r2SCAN meta-GGA gives Co₂YCaN₂ in No. 115 a net magnetic moment μ of 0.50 μ_B/atom.
a test of r2SCAN+U's magnetic order (no splitting calculated) predicts that Cr₂SbO₆ in No. 136 (remark: not an altermagnet) has an average altermagnetic spin splitting (HSE06) of 0.000 eV.
r2SCAN+rVV10 gives Y4FeAs4O in R-3m a calculated E_gap of 0.00 eV.
r2SCAN+rVV10 predicts that PtSb₂S₄ in No. 2 has a formation energy of -0.30 eV/atom.
r2SCAN+rVV10 predicts that RbGdCdSe3 in Cmcm has a maximum local moment m_max of 6.99 μB, a magnetization of 0.00 T and an energy advantage of parallel spin alignment over the best alternative arrangement of -2 meV per magnetic atom.
derived from the RPA on a second structure type (on r2SCAN's orbitals) gives zinc-blende InAs in F-43m an absolute value of the energy difference with respect to the NaCl-type structure in the random-phase approximation of 208 meV atom⁻¹.
r2SCAN+U gives MoNi₆O₉ in No. 148 a net magnetic moment μ of 0.00 μ_B/atom.
r2SCAN meta-GGA gives Cu₂NbHf in No. 2 a formation energy of -0.08 eV/atom.
r2SCAN meta-GGA predicts that SnCo₈Fe₇ in No. 221 has a shear elastic modulus of 109 GPa and an elastic modulus (E) of 275 GPa.
r2SCAN meta-GGA predicts that Mo₅Y in No. 123 has a formation energy of 0.20 eV/atom.
r2SCAN meta-GGA gives Ba4Ca2In4NOF25 in Pm a net magnetic moment μ of 0.00 μ_B/atom.
r2SCAN+rVV10 predicts that Mn₃V₄LiNa₈H₂₄ in No. 221 has a net magnetic moment μ of 0.50 μ_B/atom.
r2SCAN meta-GGA gives the (001) surface of MnAl2 in C2/c a work function of 4.22 eV.
r2SCAN+rVV10 gives chromium monoarsenide in No. 194 a maximum local moment m_max of 2.80 μB, a magnetization of 0.00 T, a magnitude of the spin polarisation P at the Fermi energy of 0.00 % and an energy advantage of parallel spin alignment over the best alternative arrangement of -32.5 meV per magnetic atom. Experiment gives CrAs (orthorhombic MnP-type, Pnma) an ordered moment of 1.7 μB (powder, for Cr, neutron diffraction). Experiment gives CrAs (zincblende, F-43m) a saturation magnetisation of 0.704 T.
r2SCAN meta-GGA predicts that Mo₃HfO₆ in No. 2 (non-spin-polarized) has a theoretical density of 7.05 g/cm3 and an E_coh per atom of 6.29 eV/atom.
r2SCAN+DMFT at 600 K with a fixed double counting, paramagnetic predicts that Al₂RhFe in No. 123 has an energy gap from paramagnetic DMFT of 0.0 eV, a largest single-axis instantaneous local moment from dynamical mean-field theory of 1.68 μB and a largest dynamically screened local magnetic moment along a single axis in the paramagnetic phase (DMFT) of 0.52 μB.
r2SCAN meta-GGA predicts that RuHfZnO₆ in No. 150 (remark: the magnetic order is undecided) has a maximum local moment m_max of 1.07 μB, a magnetization of 0.23 T, a magnitude of the spin polarisation P at the Fermi energy of 100 % and an energy advantage of parallel spin alignment over the best alternative arrangement of 1 meV per magnetic atom.
r2SCAN meta-GGA predicts that In3Al2N5 in P3 has a net magnetic moment μ of 0.00 μ_B/atom.
r2SCAN meta-GGA predicts that Ga₃NiO₃ in No. 176 has a net magnetic moment μ of 0.00 μ_B/atom.
r2SCAN meta-GGA predicts that TiWO4 in P21/m has an average volume per atom of 10.8 Å³/atom.
r2SCAN+U predicts that V₅TiO₈ in No. 8 (remark: the magnetic order is undecided) has a net magnetic moment μ of 0.07 μ_B/atom.
r2SCAN+rVV10 gives Ni₅MgAs₄ in No. 36 a formation energy of -0.36 eV/atom.
r2SCAN+rVV10 gives PdCuP₂O₇ in No. 9 a bulk modulus K of 90 GPa.
r2SCAN meta-GGA predicts that Tl₅Au₂Tc in No. 143 has a formation energy of 0.02 eV/atom.
r2SCAN+rVV10 gives GaCoSe₃ in No. 166 a formation energy of -0.38 eV/atom.
r2SCAN meta-GGA predicts that Al₂Ag₃La₃ in No. 189 has an average volume per atom of 25.5 Å³/atom.
r2SCAN meta-GGA predicts that AgNbLa₂ in No. 2 has a theoretical density of 7.05 g/cm3, an energy relative to competing phases of 58 meV atom⁻¹, an E_coh per atom of 4.37 eV/atom and a total density of states (TDOS) at EF of 1.01 per eV per atom.
HSE06 hybrid DFT gives W₁₈Hg₅O₅₄ in No. 8 a formation energy of -1.95 eV/atom.
r2SCAN meta-GGA gives the (010) surface of Sr4Ca4Ti3Ge5O24 in P1 a surface energy of 1.22 J/m2.
r2SCAN+U predicts that IrFe₇O₁₂ in No. 146 has a maximum local moment m_max of 3.90 μB, a magnetization of 0.28 T and an energy advantage of parallel spin alignment over the best alternative arrangement of -195 meV per magnetic atom.
r2SCAN+rVV10 predicts that Fr₆Te₂S in No. 62 has a shear elastic modulus of 5 GPa and an elastic modulus (E) of 13 GPa.
r2SCAN meta-GGA predicts that SrSnNbN3 in Pna21 has a theoretical density of 5.18 g/cm3, an energy relative to competing phases of 105 meV atom⁻¹ and an E_coh per atom of 5.09 eV/atom.